Relaxed structures from a DFT study of interstitial Au in Bi2Se3 (R-3m)

They can include metastable forms and reference structures, such as a clean host or a free molecule. Learned potentials proposed many of the starting structures, and made any amorphous part.

A periodic cell (AuBi20Se30, charge +2, atomic moments summing to 0.7 μB), relaxed in r2SCAN+rVV10:
51
Lattice="-10.3616 3.5894 0 -4.1447 -4.7858 -9.76 -6.217 -5.9823 9.76" pbc="T T T"
Bi -8.358 -2.359 -7.855
Bi -12.453 -2.443 -7.844
Se -6.222 -3.576 -6.397
Se -10.368 -3.564 -6.263
Se -12.502 0.061 -6.349
Se -14.485 -3.59 -6.247
Au -4.137 -2.391 -4.883
Se -16.603 -4.769 -3.536
Se -12.44 -4.764 -3.516
Se -8.303 -4.765 -3.517
Se -10.329 -1.225 -3.489
Se -14.464 -1.105 -3.469
Se -6.141 -1.26 -3.419
Bi -18.667 -5.984 -1.986
Bi -14.543 -5.952 -1.999
Bi -10.396 -5.979 -1.983
Bi -6.279 -5.958 -1.995
Bi -12.353 -2.394 -1.929
Bi -8.298 -2.43 -1.882
Bi -10.285 1.16 -1.912
Bi -4.095 -2.374 -1.655
Se -8.249 -7.14 -0.059
Se -16.599 -7.179 -0.037
Se -12.472 -7.132 -0.046
Se -14.503 -3.6 0.027
Se -10.356 -3.58 -0.035
Se -12.39 -0.048 0.039
Se -8.261 -0.001 0.029
Se -4.141 0.02 0.034
Se -6.249 -3.629 0.051
Bi -10.402 -8.395 1.648
Bi -16.563 -4.75 1.874
Bi -12.506 -4.784 1.92
Bi -2.045 -1.251 1.931
Bi -8.218 -4.811 1.986
Bi -14.465 -1.202 1.977
Bi -10.319 -1.229 1.99
Bi -6.194 -1.195 1.98
Se -10.396 -6.073 3.461
Se -14.53 -5.955 3.48
Se -6.197 -6.004 3.511
Se -12.42 -2.416 3.509
Se -8.259 -2.413 3.528
Se -4.112 -2.381 3.511
Se -10.376 -3.591 6.239
Se -6.242 -3.604 6.243
Se -14.493 -3.615 6.257
Se -8.275 -7.193 6.389
Bi -12.407 -4.739 7.836
Bi -8.311 -4.733 7.822
Se -16.575 -2.415 9.72

A periodic cell (AuBi20Se30, charge +3), relaxed in r2SCAN+rVV10:
51
Lattice="-10.3616 3.5894 0 -4.1447 -4.7858 -9.76 -6.217 -5.9823 9.76" pbc="T T T"
Bi -12.381 -2.392 -7.771
Bi -8.277 -2.443 -7.795
Se -14.482 -3.612 -6.273
Se -10.344 -3.59 -6.225
Se -6.199 -3.633 -6.242
Se -12.406 -0.008 -6.231
Se -12.465 -4.85 -3.483
Se -16.541 -4.753 -3.472
Se -8.32 -4.819 -3.489
Se -10.395 -1.276 -3.515
Se -14.539 -1.234 -3.519
Se -6.244 -1.218 -3.5
Bi -12.49 -2.459 -1.96
Bi -8.369 -2.42 -1.968
Bi -4.196 -2.429 -1.995
Bi -10.38 -5.968 -1.917
Bi -6.225 -5.969 -1.939
Bi -18.559 -5.908 -1.92
Bi -10.479 1.08 -1.94
Bi -14.502 -5.909 -1.802
Se -12.329 0.051 -0.144
Se -16.581 -7.191 0.036
Se -8.301 -7.236 0.005
Se -14.501 -3.577 0.03
Se -10.411 -3.593 -0.009
Se -4.264 -0.069 0.028
Se -8.299 -0.017 0.006
Se -10.303 3.499 -0.011
Se -12.435 -7.145 0.096
Se -6.191 -3.603 0.086
Bi -10.247 -1.137 1.807
Bi -16.599 -4.827 1.922
Bi -8.431 -4.843 1.885
Bi -14.752 -1.12 1.925
Bi -6.117 -1.09 1.888
Bi -10.346 -8.457 1.965
Bi -12.509 -4.94 1.98
Bi -1.998 -1.213 1.97
Se -14.549 -6.095 3.502
Se -10.386 -6.077 3.514
Se -6.323 -5.919 3.458
Se -8.403 -2.453 3.511
Se -4.162 -2.361 3.476
Se -13.202 -2.727 4.021
Au -10.811 -2.75 4.199
Se -14.292 -3.491 6.064
Se -8.291 -7.194 6.282
Se -6.221 -3.636 6.306
Se -10.264 -3.668 6.524
Bi -12.417 -4.839 7.843
Bi -8.079 -4.888 7.933

A periodic cell (AuBi20Se30, charge +1), relaxed in r2SCAN+rVV10:
51
Lattice="-10.3616 3.5894 0 -4.1447 -4.7858 -9.76 -6.217 -5.9823 9.76" pbc="T T T"
Bi -8.244 -2.363 -7.844
Bi -12.444 -2.344 -7.797
Se -14.513 -3.57 -6.263
Se -6.215 -3.572 -6.274
Se -12.464 0.062 -6.296
Se -10.355 -3.124 -6.042
Au -11.436 -5.321 -5.857
Se -16.615 -4.833 -3.538
Se -8.339 -4.801 -3.519
Se -14.504 -1.2 -3.533
Se -6.252 -1.193 -3.525
Se -10.384 -1.11 -3.456
Se -12.473 -4.77 -3.39
Bi -6.226 -6.024 -2.04
Bi -8.32 -2.369 -1.97
Bi -4.144 -2.391 -2.026
Bi -18.668 -5.999 -1.95
Bi -14.585 -6.035 -1.914
Bi -10.348 -5.972 -1.909
Bi -12.449 -2.312 -1.885
Bi -10.364 1.235 -1.903
Se -6.233 -3.661 -0.084
Se -14.532 -3.591 -0.054
Se -10.36 -10.721 0
Se -16.602 -7.186 -0.016
Se -12.482 -7.185 -0.023
Se -8.284 -7.166 -0.021
Se -10.37 -3.57 -0.019
Se -12.474 0.023 -0.019
Se -8.309 -0.024 0.014
Se -4.132 0.017 -0.017
Bi -6.041 -1.338 1.561
Bi -10.379 -8.377 1.904
Bi -8.292 -4.862 1.872
Bi -16.567 -4.786 1.916
Bi -12.427 -4.785 1.882
Bi -14.501 -1.244 1.896
Bi -10.393 -1.214 1.931
Bi -2.028 -1.189 1.932
Se -10.364 -5.973 3.445
Se -4.135 -2.397 3.393
Se -14.486 -5.956 3.461
Se -6.228 -5.983 3.464
Se -12.48 -2.395 3.458
Se -8.617 -2.592 3.647
Se -8.28 -7.181 6.241
Se -6.224 -3.575 6.239
Se -10.418 -3.65 6.284
Se -14.53 -3.59 6.256
Bi -12.486 -4.798 7.819
Bi -8.265 -4.764 7.762

A periodic cell (AuBi20Se30, charge +1), relaxed in r2SCAN+rVV10 with forces of up to 0.14 eV/Å left:
51
Lattice="-10.3616 3.5894 0 -4.1447 -4.7858 -9.76 -6.217 -5.9823 9.76" pbc="T T T"
Se -14.473 -1.244 -9.702
Bi -8.261 -2.402 -7.773
Bi -12.433 -2.439 -7.75
Se -14.554 -3.617 -6.258
Se -12.455 0.005 -6.251
Se -10.34 -3.605 -6.239
Se -6.236 -3.575 -6.241
Se -12.479 -4.785 -3.497
Se -8.344 -4.792 -3.494
Se -14.561 -1.209 -3.515
Se -10.417 -1.215 -3.517
Se -6.261 -1.215 -3.511
Se -16.641 -4.762 -3.444
Bi -12.489 -2.394 -1.957
Bi -8.343 -2.408 -1.953
Bi -4.187 -2.405 -1.983
Bi -10.392 1.142 -1.953
Bi -14.572 -5.964 -1.948
Bi -10.385 -5.968 -1.911
Bi -6.266 -5.959 -1.935
Bi -18.546 -6.098 -1.79
Se -16.622 -7.193 0.004
Se -12.465 -7.207 -0.008
Se -8.333 -7.2 -0.012
Se -14.561 -3.594 -0.026
Se -10.406 -3.589 -0.038
Se -6.275 -3.539 -0.04
Se -12.494 0.03 -0.011
Se -8.314 0.001 0.003
Se -4.148 0.01 0.002
Bi -10.488 -1.167 1.833
Bi -12.468 -4.798 1.886
Bi -8.317 -4.844 1.855
Bi -14.592 -1.197 1.863
Bi -6.153 -1.166 1.869
Bi -10.374 -8.375 1.951
Bi -16.6 -4.794 1.962
Bi -2.096 -1.22 1.968
Se -8.327 -2.361 3.282
Se -12.534 -2.353 3.381
Se -14.516 -5.96 3.493
Se -10.386 -5.952 3.463
Se -6.259 -5.97 3.473
Se -4.168 -2.399 3.476
Au -8.523 -3.275 5.722
Se -10.932 -3.367 6.047
Se -8.296 -7.191 6.274
Se -14.519 -3.636 6.322
Se -6.101 -3.606 6.274
Bi -12.489 -4.885 7.889
Bi -8.153 -4.904 7.97

A periodic cell (AuBi20Se30, charge +1), relaxed in r2SCAN+rVV10:
51
Lattice="-10.3616 3.5894 0 -4.1447 -4.7858 -9.76 -6.217 -5.9823 9.76" pbc="T T T"
Bi -12.402 -2.373 -7.769
Bi -8.278 -2.428 -7.802
Se -14.475 -3.616 -6.269
Se -10.35 -3.61 -6.259
Se -6.222 -3.61 -6.23
Se -12.435 0.002 -6.227
Se -16.59 -4.831 -3.464
Se -12.456 -4.824 -3.463
Se -8.334 -4.836 -3.485
Se -14.546 -1.243 -3.496
Se -10.405 -1.235 -3.481
Se -6.248 -1.231 -3.496
Bi -8.335 -2.437 -1.957
Bi -4.183 -2.428 -1.967
Bi -18.629 -6.01 -1.879
Bi -10.389 -5.993 -1.905
Bi -6.243 -6 -1.934
Bi -12.462 -2.416 -1.926
Bi -10.421 1.149 -1.893
Bi -14.514 -5.947 -1.846
Se -16.582 -7.213 0.02
Se -12.448 -7.206 0.046
Se -8.31 -7.222 0.025
Se -14.541 -3.598 0.023
Se -10.401 -3.588 0
Se -6.259 -3.601 -0.002
Se -4.184 -0.064 0.027
Se -12.489 -0.046 0.047
Se -8.244 0.004 -0.015
Se -10.359 3.546 0.032
Bi -10.248 -1.108 1.756
Bi -6.086 -1.144 1.84
Bi -16.6 -4.798 1.946
Bi -8.319 -4.823 1.909
Bi -14.581 -1.161 1.888
Bi -10.373 -8.398 1.975
Bi -12.519 -4.839 1.964
Bi -2.038 -1.22 1.987
Se -14.54 -6.065 3.497
Se -10.391 -6.007 3.501
Se -6.275 -5.979 3.468
Se -8.19 -2.429 3.499
Se -4.148 -2.39 3.496
Se -13.036 -2.653 3.752
Au -10.63 -2.67 4.022
Se -8.297 -7.205 6.293
Se -6.222 -3.64 6.315
Se -14.599 -3.67 6.363
Se -10.323 -3.636 6.452
Bi -12.489 -4.832 7.853
Bi -8.168 -4.846 7.905

A periodic cell (AuBi20Se30, charge +1), relaxed in r2SCAN+rVV10 with forces of up to 0.16 eV/Å left:
51
Lattice="-10.3616 3.5894 0 -4.1447 -4.7858 -9.76 -6.217 -5.9823 9.76" pbc="T T T"
Bi -8.247 -2.352 -7.946
Bi -12.526 -2.294 -7.876
Se -10.386 -3.572 -6.47
Se -14.528 -3.555 -6.308
Se -6.236 -3.559 -6.323
Se -12.478 0.069 -6.306
Au -9.438 -3.205 -4.048
Se -8.245 -5.312 -3.771
Se -10.571 -1.033 -3.586
Se -16.575 -4.786 -3.52
Se -12.447 -4.792 -3.542
Se -14.535 -1.21 -3.503
Se -6.227 -1.192 -3.484
Bi -18.647 -5.953 -1.98
Bi -14.506 -5.973 -1.984
Bi -10.365 -6.031 -2.014
Bi -12.464 -2.372 -1.958
Bi -4.126 -2.37 -1.973
Bi -6.172 -6.012 -1.918
Bi -10.356 1.318 -1.874
Bi -8.212 -2.234 -1.741
Se -16.604 -7.17 -0.052
Se -12.435 -7.15 -0.064
Se -14.526 -3.625 -0.061
Se -8.311 -7.171 -0.034
Se -10.351 -3.571 -0.034
Se -6.238 -3.59 -0.043
Se -12.43 -0.004 -0.037
Se -4.177 -0.011 -0.032
Se -8.295 0.081 0.009
Bi -10.377 -8.319 1.906
Bi -16.589 -4.778 1.895
Bi -12.432 -4.776 1.898
Bi -8.306 -4.791 1.911
Bi -14.482 -1.251 1.884
Bi -6.207 -1.273 1.872
Bi -10.363 -1.195 1.907
Bi -2.09 -1.192 1.9
Se -14.507 -5.974 3.438
Se -6.211 -5.978 3.446
Se -4.148 -2.476 3.407
Se -10.389 -5.963 3.476
Se -12.437 -2.384 3.465
Se -8.289 -2.395 3.456
Se -8.285 -7.165 6.249
Se -10.381 -3.591 6.203
Se -6.277 -3.639 6.238
Se -14.523 -3.577 6.25
Bi -8.352 -4.767 7.772
Bi -12.427 -4.742 7.788
Se -6.245 -5.974 9.723

A periodic cell (AuBi20Se30, charge +1), relaxed in r2SCAN+rVV10:
51
Lattice="-10.3616 3.5894 0 -4.1447 -4.7858 -9.76 -6.217 -5.9823 9.76" pbc="T T T"
Bi -12.418 -2.449 -7.872
Bi -8.292 -2.354 -7.796
Se -12.401 -0.019 -6.358
Se -10.35 -3.568 -6.258
Se -6.151 -3.543 -6.29
Se -14.464 -3.586 -6.24
Au -3.899 -2.449 -4.843
Se -16.581 -4.79 -3.488
Se -12.415 -4.771 -3.481
Se -8.267 -4.792 -3.497
Se -10.348 -1.212 -3.482
Se -14.488 -1.224 -3.41
Se -6.145 -1.221 -3.405
Bi -14.516 -5.949 -1.953
Bi -18.65 -5.984 -1.933
Bi -10.341 -5.958 -1.948
Bi -6.223 -5.985 -1.919
Bi -12.375 -2.398 -1.899
Bi -8.277 -2.415 -1.913
Bi -10.297 1.158 -1.908
Bi -4.127 -2.374 -1.692
Se -16.553 -7.181 0.013
Se -12.429 -7.152 0.001
Se -8.257 -7.167 0.001
Se -14.511 -3.574 0.02
Se -10.314 -3.579 0.01
Se -6.208 -3.595 0.03
Se -8.262 -0.006 -0.002
Se -4.12 0.016 0.04
Se -10.357 3.579 0
Se -12.381 -0.003 0.057
Bi -10.346 -8.37 1.741
Bi -12.427 -4.753 1.925
Bi -16.516 -4.745 1.911
Bi -8.245 -4.78 1.967
Bi -14.477 -1.198 1.981
Bi -10.317 -1.211 1.986
Bi -6.176 -1.191 1.984
Bi -2.02 -1.213 1.977
Se -10.356 -5.964 3.447
Se -14.466 -5.95 3.502
Se -6.194 -5.974 3.524
Se -12.405 -2.386 3.521
Se -8.248 -2.388 3.53
Se -4.117 -2.377 3.523
Se -14.483 -3.602 6.287
Se -10.355 -3.571 6.275
Se -6.211 -3.591 6.287
Se -8.27 -7.169 6.356
Bi -12.412 -4.754 7.861
Bi -8.304 -4.715 7.855

A periodic cell (AuBi20Se30, charge +1), relaxed in r2SCAN+rVV10:
51
Lattice="-10.3616 3.5894 0 -4.1447 -4.7858 -9.76 -6.217 -5.9823 9.76" pbc="T T T"
Bi -12.436 -2.436 -7.863
Bi -8.322 -2.355 -7.834
Se -12.472 0.01 -6.35
Se -14.486 -3.592 -6.255
Se -10.362 -3.569 -6.274
Se -6.193 -3.566 -6.33
Au -4.135 -2.389 -4.883
Se -16.598 -4.791 -3.514
Se -12.437 -4.777 -3.503
Se -8.288 -4.793 -3.515
Se -10.369 -1.221 -3.495
Se -14.497 -1.22 -3.431
Se -6.17 -1.209 -3.417
Bi -18.666 -5.987 -1.963
Bi -14.53 -5.965 -1.977
Bi -10.366 -5.973 -1.972
Bi -6.24 -5.987 -1.95
Bi -12.401 -2.406 -1.913
Bi -8.301 -2.424 -1.92
Bi -10.322 1.154 -1.933
Bi -4.134 -2.393 -1.712
Se -16.583 -7.177 -0.002
Se -12.458 -7.163 -0.037
Se -8.277 -7.171 -0.02
Se -14.536 -3.591 0.005
Se -10.326 -3.588 -0.014
Se -6.221 -3.598 0.012
Se -12.403 -0.018 0.031
Se -8.277 -0.003 -0.005
Se -4.128 0.009 0.015
Se -10.37 3.577 -0.022
Bi -10.364 -8.377 1.705
Bi -16.559 -4.756 1.912
Bi -12.46 -4.774 1.904
Bi -8.259 -4.78 1.94
Bi -2.044 -1.237 1.946
Bi -14.494 -1.207 1.965
Bi -10.331 -1.216 1.968
Bi -6.194 -1.192 1.956
Se -10.364 -5.958 3.422
Se -14.491 -5.96 3.486
Se -6.212 -5.976 3.506
Se -12.423 -2.404 3.495
Se -8.263 -2.389 3.506
Se -4.131 -2.385 3.502
Se -10.375 -3.588 6.247
Se -8.303 -7.202 6.325
Se -14.498 -3.612 6.268
Se -6.224 -3.6 6.253
Bi -8.314 -4.746 7.809
Bi -12.423 -4.745 7.856

A periodic cell (AuBi38Se57, charge +3), relaxed in r2SCAN+rVV10:
96
Lattice="-4.1447 9.5717 -9.76 -14.5063 3.5894 0 -4.1447 11.9646 9.76" pbc="T T T"
Bi -6.194 8.44 -7.77
Bi -16.548 11.961 -7.82
Bi -12.336 12.028 -7.809
Bi -8.242 12.031 -7.798
Se -4.143 7.195 -6.273
Se -14.461 10.783 -6.327
Se -10.323 10.792 -6.264
Se -16.565 14.344 -6.261
Se -12.402 14.366 -6.257
Se -6.201 10.809 -6.231
Se -8.279 14.385 -6.246
Se -10.324 5.969 -3.486
Se -6.173 6.029 -3.51
Se -16.511 9.64 -3.474
Se -12.431 9.581 -3.477
Se -8.288 9.583 -3.497
Se -4.142 9.591 -3.5
Se -14.49 13.187 -3.504
Se -10.358 13.17 -3.507
Se -6.231 13.153 -3.503
Se -16.596 16.719 -3.521
Se -8.305 16.748 -3.506
Se -12.444 16.755 -3.498
Bi -6.214 8.374 -1.974
Bi -6.248 15.534 -1.953
Bi -18.666 15.563 -1.95
Bi -16.641 19.076 -1.977
Bi -12.5 19.139 -1.988
Bi -8.271 19.13 -1.957
Bi -8.218 4.793 -1.935
Bi -4.054 4.907 -1.921
Bi -10.338 8.378 -1.939
Bi -16.551 12.03 -1.946
Bi -12.422 11.986 -1.938
Bi -8.306 11.981 -1.939
Bi -10.364 15.539 -1.948
Bi -14.512 15.562 -1.934
Bi -12.244 4.733 -1.833
Bi -14.455 8.476 -1.824
Se -16.436 21.618 -0.15
Se -10.313 3.557 -0.02
Se -6.174 3.57 -0.044
Se -2.068 3.591 0.006
Se -8.279 7.13 -0.037
Se -12.414 7.171 0.013
Se -4.128 7.159 -0.032
Se -14.496 10.786 0.011
Se -10.373 10.77 0.003
Se -16.588 14.376 0.021
Se -12.448 14.369 0.011
Se -8.304 14.366 0.007
Se -18.66 17.973 -0.006
Se -14.56 17.976 -0.003
Se -10.344 17.951 0.049
Se -20.704 21.531 -0.001
Se -6.232 10.82 0.063
Se -12.483 21.514 0.056
Bi -18.526 20.438 1.771
Bi -10.357 5.967 1.949
Bi -6.199 5.977 1.916
Bi -8.326 9.484 1.919
Bi -6.33 12.997 1.93
Bi -10.419 13.142 1.9
Bi -16.64 16.717 1.893
Bi -12.545 16.767 1.923
Bi -8.512 16.836 1.86
Bi -14.351 20.434 1.859
Bi -14.481 6.002 1.958
Bi -4.147 9.534 1.965
Bi -16.559 9.575 1.961
Bi -12.43 9.567 1.955
Bi -14.526 13.179 1.966
Se -10.371 8.339 3.51
Se -6.228 8.342 3.488
Se -14.501 8.376 3.515
Se -8.348 11.836 3.465
Se -16.581 11.963 3.52
Se -12.444 11.964 3.499
Se -18.692 15.495 3.487
Se -14.556 15.567 3.504
Se -10.468 15.598 3.452
Se -16.659 19.131 3.531
Se -12.446 19.18 3.49
Se -6.996 15.22 3.976
Au -19.089 18.928 4.13
Se -8.015 14.48 6.058
Se -14.539 10.735 6.228
Se -10.382 10.741 6.233
Se -12.44 14.334 6.222
Se -6.216 10.759 6.291
Se -16.578 14.368 6.252
Se -18.586 17.907 6.441
Bi -14.551 13.124 7.751
Bi -10.469 13.136 7.75
Bi -6.132 13.122 7.875
Se -4.177 11.974 9.742

A periodic cell (AuBi38Se57, charge +1), relaxed in r2SCAN+rVV10:
96
Lattice="-4.1447 9.5717 -9.76 -14.5063 3.5894 0 -4.1447 11.9646 9.76" pbc="T T T"
Bi -6.154 8.363 -7.798
Bi -16.573 11.966 -7.821
Bi -12.438 12.006 -7.801
Bi -8.241 11.99 -7.826
Se -14.524 10.775 -6.262
Se -16.574 14.361 -6.257
Se -12.465 14.396 -6.282
Se -8.279 14.373 -6.271
Se -4.123 7.171 -6.242
Se -6.208 10.782 -6.247
Se -10.344 11.211 -6.037
Au -11.443 9.033 -5.863
Se -10.364 5.983 -3.479
Se -6.232 5.984 -3.506
Se -16.591 9.552 -3.487
Se -8.302 9.576 -3.485
Se -4.144 9.571 -3.5
Se -14.496 13.125 -3.518
Se -6.221 13.165 -3.492
Se -16.59 16.745 -3.517
Se -12.417 16.744 -3.519
Se -8.285 16.757 -3.476
Se -12.46 9.581 -3.385
Se -10.362 13.237 -3.427
Bi -16.588 11.938 -1.953
Bi -14.513 15.51 -2.02
Bi -12.405 19.131 -2.015
Bi -16.596 19.15 -1.962
Bi -12.422 4.777 -1.912
Bi -8.284 4.788 -1.933
Bi -4.174 4.779 -1.945
Bi -14.555 8.349 -1.874
Bi -10.334 8.36 -1.888
Bi -6.216 8.379 -1.947
Bi -12.423 12.027 -1.866
Bi -8.282 11.974 -1.922
Bi -18.656 15.554 -1.944
Bi -10.345 15.592 -1.887
Bi -6.216 15.553 -1.928
Bi -8.274 19.146 -1.919
Se -0.005 0.01 0.006
Se -10.365 3.593 0.005
Se -6.221 3.579 0.007
Se -2.09 3.579 0.003
Se -12.452 7.185 -0.001
Se -8.283 7.176 -0.002
Se -4.146 7.173 -0.013
Se -14.514 10.767 -0.002
Se -10.359 10.769 0.007
Se -6.219 10.766 -0.005
Se -16.569 14.351 -0.011
Se -12.445 14.355 -0.002
Se -8.289 14.362 0.012
Se -18.647 17.943 0.005
Se -14.498 17.854 -0.046
Se -10.377 17.992 0.019
Se -20.732 21.537 0.007
Se -16.565 21.516 0.004
Se -12.412 21.549 0.009
Bi -14.334 20.187 1.568
Bi -10.383 6.001 1.929
Bi -6.215 5.979 1.925
Bi -4.157 9.546 1.924
Bi -16.569 9.587 1.941
Bi -12.44 9.569 1.943
Bi -8.291 9.567 1.942
Bi -14.505 13.144 1.949
Bi -10.359 13.142 1.946
Bi -6.221 13.148 1.926
Bi -16.578 16.653 1.881
Bi -8.299 16.749 1.93
Bi -14.497 5.977 1.956
Bi -12.391 16.704 1.962
Bi -18.681 20.309 1.952
Se -12.429 19.125 3.429
Se -14.51 8.383 3.5
Se -10.367 8.381 3.498
Se -6.216 8.367 3.491
Se -16.588 11.964 3.501
Se -12.436 11.958 3.503
Se -8.288 11.956 3.497
Se -18.648 15.527 3.474
Se -14.507 15.535 3.493
Se -10.35 15.533 3.515
Se -6.256 15.55 3.482
Se -16.888 18.921 3.668
Se -6.2 10.762 6.239
Se -14.513 10.771 6.262
Se -10.367 10.77 6.251
Se -16.565 14.354 6.285
Se -12.441 14.357 6.262
Se -8.292 14.352 6.262
Se -18.684 17.925 6.296
Bi -14.496 13.155 7.833
Bi -10.381 13.17 7.803
Bi -6.199 13.155 7.803

A periodic cell (AuBi38Se57, charge +2, atomic moments summing to 0.7 μB), relaxed in r2SCAN+rVV10:
96
Lattice="-4.1447 9.5717 -9.76 -14.5063 3.5894 0 -4.1447 11.9646 9.76" pbc="T T T"
Se -18.643 13.16 -9.731
Bi -6.192 8.382 -7.756
Bi -16.577 11.954 -7.814
Bi -12.437 11.952 -7.814
Bi -8.286 11.989 -7.771
Se -16.568 14.364 -6.279
Se -12.445 14.373 -6.282
Se -8.312 14.396 -6.269
Se -4.122 7.162 -6.232
Se -14.5 10.77 -6.249
Se -10.365 10.789 -6.23
Se -6.201 10.795 -6.238
Se -10.376 5.956 -3.522
Se -6.213 5.962 -3.529
Se -16.584 9.57 -3.509
Se -12.456 9.589 -3.526
Se -8.3 9.575 -3.539
Se -4.144 9.577 -3.537
Se -14.522 13.201 -3.51
Se -10.369 13.206 -3.514
Se -6.215 13.183 -3.527
Se -16.563 16.764 -3.499
Se -8.276 16.762 -3.479
Se -12.434 16.848 -3.438
Bi -8.293 4.762 -1.99
Bi -10.386 8.37 -2.004
Bi -6.22 8.366 -2.003
Bi -16.598 11.962 -1.961
Bi -12.457 11.997 -1.986
Bi -8.297 11.976 -1.997
Bi -18.661 15.554 -1.99
Bi -12.433 4.774 -1.93
Bi -4.141 4.798 -1.946
Bi -14.507 8.385 -1.945
Bi -14.543 15.567 -1.925
Bi -10.3 15.56 -1.907
Bi -6.209 15.551 -1.933
Bi -16.593 19.125 -1.893
Bi -8.23 19.131 -1.874
Bi -12.399 19.161 -1.636
Se -8.294 7.152 -0.067
Se -10.388 10.782 -0.064
Se -6.208 10.781 -0.057
Se -10.356 3.57 -0.009
Se -6.216 3.589 0
Se -2.076 3.608 0.009
Se -12.44 7.18 -0.028
Se -4.151 7.193 -0.033
Se -14.524 10.789 -0.024
Se -16.581 14.377 -0.015
Se -12.422 14.355 0.024
Se -8.3 14.361 -0.023
Se -18.648 17.929 0.016
Se -20.705 21.516 0.026
Se -16.571 21.521 0.034
Se -14.514 17.934 0.058
Se -10.334 17.933 0.064
Se -12.428 21.563 0.067
Bi -8.324 9.553 1.637
Bi -10.378 5.938 1.882
Bi -14.505 5.993 1.931
Bi -6.25 5.952 1.9
Bi -16.601 9.596 1.92
Bi -12.492 9.585 1.876
Bi -4.127 9.59 1.894
Bi -6.179 13.149 1.924
Bi -14.513 13.165 1.934
Bi -10.422 13.155 1.909
Bi -12.426 16.74 1.997
Bi -8.265 16.718 1.987
Bi -16.568 16.751 1.992
Bi -18.631 20.343 1.963
Bi -14.502 20.35 2.004
Se -10.363 8.384 3.378
Se -6.273 8.411 3.414
Se -8.288 11.866 3.438
Se -14.514 8.403 3.474
Se -16.6 11.984 3.484
Se -12.446 11.955 3.48
Se -18.665 15.541 3.5
Se -14.507 15.534 3.528
Se -10.353 15.51 3.515
Se -6.201 15.514 3.511
Se -16.578 19.139 3.538
Se -12.422 19.141 3.54
Au -8.286 9.571 4.88
Se -14.482 10.748 6.276
Se -10.303 10.732 6.346
Se -16.57 14.33 6.286
Se -12.412 14.319 6.269
Se -8.278 14.342 6.282
Se -18.66 17.939 6.28
Se -6.214 10.758 6.383
Bi -14.483 13.137 7.84
Bi -10.328 13.191 7.859
Bi -6.199 13.206 7.877

A periodic cell (AuBi20Se30, charge +3), relaxed in r2SCAN+rVV10:
51
Lattice="-10.3616 3.5894 0 -4.1447 -4.7858 -9.76 -6.217 -5.9823 9.76" pbc="T T T"
Bi -8.397 -2.367 -7.858
Bi -12.477 -2.452 -7.8
Se -6.261 -3.586 -6.437
Se -12.562 0.124 -6.303
Se -14.494 -3.592 -6.223
Se -10.376 -3.561 -6.234
Au -4.139 -2.393 -4.865
Se -16.617 -4.755 -3.533
Se -12.448 -4.757 -3.513
Se -8.322 -4.742 -3.498
Se -10.299 -1.228 -3.468
Se -14.436 -1.008 -3.491
Se -6.085 -1.32 -3.427
Bi -18.679 -5.989 -1.988
Bi -10.432 -5.985 -1.976
Bi -6.33 -5.954 -1.999
Bi -14.56 -5.945 -1.997
Bi -12.316 -2.385 -1.933
Bi -10.26 1.167 -1.872
Bi -8.293 -2.44 -1.839
Bi -4.052 -2.367 -1.597
Se -16.618 -7.194 -0.059
Se -8.227 -7.117 -0.076
Se -10.367 -3.556 -0.059
Se -12.49 -7.101 -0.03
Se -10.35 3.563 -0.027
Se -14.497 -3.621 0.093
Se -6.274 -3.65 0.103
Se -12.375 -0.08 0.067
Se -8.251 0.014 0.093
Se -4.159 0.026 0.062
Bi -10.456 -8.403 1.628
Bi -16.573 -4.744 1.87
Bi -2.053 -1.258 1.934
Bi -12.546 -4.796 1.964
Bi -8.18 -4.816 2.028
Bi -14.439 -1.193 2.009
Bi -10.31 -1.24 2.031
Bi -6.193 -1.195 2.024
Se -10.422 -6.167 3.523
Se -14.565 -5.952 3.494
Se -6.186 -6.029 3.523
Se -12.423 -2.422 3.542
Se -4.098 -2.375 3.539
Se -8.252 -2.429 3.565
Se -14.493 -3.622 6.266
Se -10.378 -3.588 6.254
Se -6.266 -3.607 6.255
Se -8.246 -7.179 6.467
Bi -12.393 -4.727 7.836
Bi -8.314 -4.724 7.86

A periodic cell (AuBi20Se30, charge +2, atomic moments summing to 0.7 μB), relaxed in r2SCAN+rVV10:
51
Lattice="-10.3616 3.5894 0 -4.1447 -4.7858 -9.76 -6.217 -5.9823 9.76" pbc="T T T"
Bi -8.228 -2.351 -7.841
Bi -12.462 -2.338 -7.786
Se -6.217 -3.578 -6.276
Se -12.474 0.07 -6.288
Se -14.507 -3.579 -6.247
Se -10.355 -3.117 -6.036
Au -11.423 -5.308 -5.835
Se -14.508 -1.188 -3.551
Se -16.605 -4.836 -3.547
Se -8.329 -4.789 -3.521
Se -6.263 -1.197 -3.529
Se -10.389 -1.111 -3.469
Se -12.451 -4.786 -3.421
Bi -18.67 -6.01 -1.957
Bi -6.212 -6.016 -2.045
Bi -8.321 -2.359 -1.968
Bi -4.148 -2.388 -2.034
Bi -14.588 -6.045 -1.922
Bi -10.326 -5.978 -1.909
Bi -12.448 -2.303 -1.907
Bi -10.362 1.237 -1.914
Se -6.247 -3.671 -0.077
Se -14.54 -3.601 -0.062
Se -10.344 -10.714 0.013
Se -16.581 -7.175 -0.028
Se -12.486 -7.186 -0.021
Se -8.288 -7.167 -0.025
Se -10.391 -3.58 -0.026
Se -12.478 0.004 -0.031
Se -8.299 -0.01 0.026
Se -4.139 0.02 0.005
Bi -6.044 -1.348 1.56
Bi -10.38 -8.363 1.912
Bi -8.293 -4.868 1.872
Bi -16.571 -4.781 1.915
Bi -12.433 -4.771 1.889
Bi -14.498 -1.252 1.895
Bi -10.397 -1.218 1.933
Bi -2.03 -1.206 1.942
Se -4.133 -2.404 3.396
Se -14.5 -5.95 3.468
Se -10.378 -5.956 3.451
Se -6.234 -5.981 3.463
Se -12.477 -2.393 3.469
Se -8.6 -2.582 3.637
Se -8.286 -7.18 6.245
Se -14.532 -3.595 6.247
Se -6.226 -3.587 6.244
Se -10.408 -3.664 6.29
Bi -12.495 -4.803 7.819
Bi -8.266 -4.769 7.778
